SbO$_{2}$ in C2, #5
functional: G0W0 with spin-orbit coupling
calculated band gap: 1.76 eV
expt.: SbO2 (phase not stated): optical gap 2.95 eV (UV spectroscopy)

Rb$_{3}$YAs$_{2}$O$_{8}$ in P$\bar{3}$m1, #164
functional: DD-RSH-CAM with spin-orbit coupling
calculated band gap: 8.24 eV

VTi$_{6}$O$_{12}$ in P1, #1
functional: hybrid DFT (HSE06)
calculated band gap: 1.52 eV

B2 SrTe
functional: hybrid DFT (HSE06)
calculated band gap: 1.06 eV
expt.: SrTe (Fm-3m): smallest direct gap 3.6 eV (optical spectroscopy)